DFT results

1. B6 Y1 in Pm-3m, No. 221: SCAN density of states within about 0.2 eV of the Fermi energy 0.116 states/eV per atom
2. Ga1 N2 Sc1 in P3m1, No. 156, (0001)-plane biaxial strain: -1%: PBEsol on HSE06 bands + spin-orbit coupling directionally averaged electron mobility at 300 K 730.4 cm² V⁻¹ s⁻¹, electron mobility at 300 K averaged over directions in the strained plane 887.6 cm² V⁻¹ s⁻¹, electron mobility perpendicular to the strained plane at 300 K 416.0 cm² V⁻¹ s⁻¹
3. Nb2 Ti1 in P-3m1, No. 164, cell parameters taken from TiW<sub>2</sub>: PBEsol Debye temperature from elastic constants 315.2 K
4. F6 Na1 Sb1 in Fm-3m, No. 225, uniaxial [111] strain of +3%: r2SCAN volume per atom 17.8 Å3/atom [experimental value: unstrained F6 Na1 Sb1 (Fm-3m): volume 17.13 Å³/atom (diffraction)]